First-principles data

r2SCAN run on scheelite-type yttrium orthovanadate [I4_1/a] finished: cell parameter a = 5.028 angstrom, unit-cell edge length c = 11.20 angstrom, density = 4.781 g/cm3, mean nearest-neighbour distance = 1.827 angstrom, minimum first-shell distance around V = 1.722 angstrom, longest V bond length in the first coordination shell = 1.722 angstrom [lab value: a = 5.04, c = 11.24 Å (powder, X-ray diffraction); YVO4 (I41/amd): density = 4.22 g/cm³ (298 K)]
r2SCAN run on CuPt-ordered In0.5Al0.5P, ε_[0001] = -1%, uniaxial finished: cell parameter a = 4.026 angstrom, unit-cell edge length c = 19.53 angstrom, density = 3.702 g/cm3, mean nearest-neighbour distance = 2.404 angstrom, minimum first-shell distance around In = 2.503 angstrom, longest In bond length in the first coordination shell = 2.546 angstrom
r2SCAN run on MgSc3Ag2 [P4/mmm] finished: cell parameter a = 3.437 angstrom, unit-cell edge length c = 10.70 angstrom, density = 4.927 g/cm3, mean nearest-neighbour distance = 2.969 angstrom
r2SCAN run on In3GaPSb3 [R3m], under 2 GPa pressure finished: cell parameter a = 4.390 angstrom, unit-cell edge length c = 43.21 angstrom, density = 5.598 g/cm3, mean nearest-neighbour distance = 2.638 angstrom, minimum first-shell distance around Ga = 2.621 angstrom, longest Ga bond length in the first coordination shell = 2.666 angstrom
r²SCAN+D3(BJ) run on Pt3Se4Te2 [P3m1], ε_[11-20] = +1.6%, uniaxial finished: cell parameter a = 3.852 angstrom, unit-cell edge length c = 15.21 angstrom, density = 9.726 g/cm3, mean nearest-neighbour distance = 2.570 angstrom, minimum first-shell distance around Se = 2.536 angstrom, longest Se bond length in the first coordination shell = 2.579 angstrom
r2SCAN run on AgSnGaF6 [P312] finished: cell parameter a = 5.696 angstrom, unit-cell edge length c = 4.835 angstrom, density = 5.015 g/cm3, mean nearest-neighbour distance = 2.019 angstrom, minimum first-shell distance around Ga = 1.906 angstrom, longest Ga bond length in the first coordination shell = 1.906 angstrom
r2SCAN run on FrScSe2 [P6_3/mmc] finished: cell parameter a = 4.064 angstrom, unit-cell edge length c = 16.82 angstrom, density = 5.880 g/cm3, mean nearest-neighbour distance = 2.974 angstrom
r2SCAN run on SnSi5C4Ge2 [P3m1] finished: cell parameter a = 3.402 angstrom, unit-cell edge length c = 17.21 angstrom, density = 4.354 g/cm3, mean nearest-neighbour distance = 1.979 angstrom
r²SCAN+D3(BJ) run on silica [P-3m1] finished: cell parameter a = 2.668 angstrom, density = 3.560 g/cm3, mean nearest-neighbour distance = 1.785 angstrom [lab value: SiO2 (amorphous, silica glass): density = 2.21 g/cm³]
r2SCAN run on ordered GaAs0.8Sb0.2 [Cm] finished: cell parameter a = 13.50 angstrom, cell parameter along the b axis = 4.078 angstrom, unit-cell edge length c = 9.974 angstrom, density = 5.353 g/cm3, mean nearest-neighbour distance = 2.470 angstrom, β angle of the conventional unit cell = 119.6 deg
PBEsol run on VFeF6 [R-3], biaxial ε_∥ = -2%, (0001) plane finished: cell parameter a = 5.239 angstrom, unit-cell edge length c = 13.38 angstrom, density = 3.459 g/cm3, mean nearest-neighbour distance = 1.884 angstrom, minimum first-shell distance around F = 1.871 angstrom, longest F bond length in the first coordination shell = 1.970 angstrom
r2SCAN run on Ta3Al5 [Cmmm] finished: cell parameter a = 8.106 angstrom, cell parameter along the b axis = 8.389 angstrom, unit-cell edge length c = 3.805 angstrom, density = 8.698 g/cm3, mean nearest-neighbour distance = 2.760 angstrom
r²SCAN+rVV10 run on MoVSe4 [P-6m2] finished: cell parameter a = 3.318 angstrom, unit-cell edge length c = 12.96 angstrom, density = 6.219 g/cm3, mean nearest-neighbour distance = 2.509 angstrom
r2SCAN run on Hg3Zn5S5Se3 [P3m1], biaxial ε_∥ = -1.2%, (0001) plane finished: cell parameter a = 3.941 angstrom, unit-cell edge length c = 26.92 angstrom, density = 6.080 g/cm3, mean nearest-neighbour distance = 2.406 angstrom, minimum first-shell distance around Se = 2.432 angstrom, longest Se bond length in the first coordination shell = 2.622 angstrom
r2SCAN run on copper(I) tetrabromoaluminate [I-4] finished: cell parameter a = 5.792 angstrom, unit-cell edge length c = 10.56 angstrom, density = 3.845 g/cm3, mean nearest-neighbour distance = 2.342 angstrom
r2SCAN run on TaRuAu [I4mm] finished: cell parameter a = 3.311 angstrom, unit-cell edge length c = 8.936 angstrom, density = 16.24 g/cm3, mean nearest-neighbour distance = 2.699 angstrom, average distance from Ta to its 14 nearest neighbors = 2.947 angstrom
r2SCAN run on L12 CrPt3 finished: cell parameter a = 3.896 angstrom, density = 17.89 g/cm3, mean nearest-neighbour distance = 2.755 angstrom [lab value: a = 3.874 Å (quoted Cr-Cr distance along the cube edge)]
r2SCAN run on ordered W0.5Mo0.5Si2 [P4/nmm] finished: cell parameter a = 3.206 angstrom, unit-cell edge length c = 15.62 angstrom, density = 8.108 g/cm3, mean nearest-neighbour distance = 2.588 angstrom
r²SCAN+rVV10 run on rhombohedral graphite (C) [R-3m], at 2 GPa finished: cell parameter a = 2.454 angstrom, unit-cell edge length c = 9.595 angstrom, density = 2.392 g/cm3, mean nearest-neighbour distance = 1.417 angstrom, minimum first-shell distance around C = 1.417 angstrom, longest C bond length in the first coordination shell = 1.417 angstrom [lab value: C (graphite 3R, R-3m) at ambient pressure: a = 2.46, c = 10.03 Å; C (phase not stated) at ambient pressure: density = 3.5 g/cm³ (293 K, higher of two allotrope values)]
r2SCAN run on GaAl5N6 [P3m1], ε_[0001] = -1%, uniaxial finished: cell parameter a = 3.109 angstrom, unit-cell edge length c = 15.06 angstrom, density = 3.802 g/cm3, mean nearest-neighbour distance = 1.884 angstrom, minimum first-shell distance around N = 1.870 angstrom, longest N bond length in the first coordination shell = 1.949 angstrom
PBEsol run on ScInSSe [R3m] finished: cell parameter a = 3.748 angstrom, unit-cell edge length c = 22.59 angstrom, density = 4.907 g/cm3, mean nearest-neighbour distance = 2.729 angstrom
r2SCAN run on ordered Si0.5Ge0.5 [Imm2] finished: cell parameter a = 3.919 angstrom, cell parameter along the b axis = 6.777 angstrom, unit-cell edge length c = 6.785 angstrom, density = 3.712 g/cm3, mean nearest-neighbour distance = 2.378 angstrom, minimum first-shell distance around Si = 2.369 angstrom
r2SCAN run on ZrTiCo2Cu2In2 [P-4m2], biaxial ε_∥ = +0.8%, (110) plane finished: cell parameter a = 4.375 angstrom, unit-cell edge length c = 6.296 angstrom, density = 8.459 g/cm3, mean nearest-neighbour distance = 2.666 angstrom, minimum first-shell distance around In = 2.635 angstrom, longest In bond length in the first coordination shell = 3.148 angstrom
HSE06 run on BaV2O6 [C222] finished: cell parameter a = 8.469 angstrom, cell parameter along the b axis = 12.75 angstrom, unit-cell edge length c = 7.954 angstrom, density = 3.889 g/cm3, mean nearest-neighbour distance = 1.784 angstrom, average distance from Ba to its 8 nearest neighbors = 2.856 angstrom [lab value: a = 8.48, b = 12.61, c = 7.92 Å (synchrotron powder X-ray diffraction, on the paper's own axes)]
HSE06 run on BaSrCdAs2 [Cmc21], -2% biaxial strain in the (001) plane finished: cell parameter a = 4.454 angstrom, cell parameter along the b axis = 17.27 angstrom, unit-cell edge length c = 7.813 angstrom, density = 5.383 g/cm3, mean nearest-neighbour distance = 2.895 angstrom, minimum first-shell distance around Sr = 3.057 angstrom
r²SCAN+rVV10 run on InSiTe3 [C2/m] finished: cell parameter a = 7.066 angstrom, cell parameter along the b axis = 12.25 angstrom, unit-cell edge length c = 7.674 angstrom, density = 5.516 g/cm3, mean nearest-neighbour distance = 2.568 angstrom, β angle of the conventional unit cell = 107.6 deg
r2SCAN run on KSr2InBr6 [R3] finished: cell parameter a = 8.106 angstrom, unit-cell edge length c = 20.51 angstrom, density = 3.452 g/cm3, mean nearest-neighbour distance = 3.086 angstrom
r2SCAN run on ordered Ge0.5Si0.5O2 [Cmmm], biaxial ε_∥ = +1%, (001) plane finished: cell parameter a = 6.108 angstrom, cell parameter along the b axis = 6.174 angstrom, unit-cell edge length c = 2.761 angstrom, density = 5.255 g/cm3, mean nearest-neighbour distance = 1.811 angstrom, minimum first-shell distance around Ge = 1.854 angstrom
r2SCAN run on Sr3STe2 [I4/mmm] finished: cell parameter a = 4.619 angstrom, unit-cell edge length c = 19.42 angstrom, density = 4.408 g/cm3, mean nearest-neighbour distance = 3.148 angstrom
r2SCAN run on SrPdF6 [R-3] finished: cell parameter a = 5.282 angstrom, unit-cell edge length c = 15.10 angstrom, density = 4.206 g/cm3, mean nearest-neighbour distance = 1.980 angstrom
r2SCAN run on beryllium oxide [P4_2/mnm], ε_[001] = +0.5%, uniaxial finished: cell parameter a = 4.607 angstrom, unit-cell edge length c = 2.699 angstrom, density = 2.901 g/cm3, mean nearest-neighbour distance = 1.618 angstrom, minimum first-shell distance around Be = 1.618 angstrom, longest Be bond length in the first coordination shell = 1.674 angstrom [lab value: unstrained BeO (beta, tetragonal, P42/mnm): density = 2.69 g/cm³; unstrained BeO (β, P42/mnm): a = 4.75, c = 2.74 Å (high-temperature phase, prepared at 2100 C, X-ray diffraction)]
HSE06 run on ZrTiPd2Si2 [P-4m2] finished: cell parameter a = 4.202 angstrom, unit-cell edge length c = 5.948 angstrom, density = 6.452 g/cm3, mean nearest-neighbour distance = 2.560 angstrom, average distance from Pd to its 8 nearest neighbors = 2.575 angstrom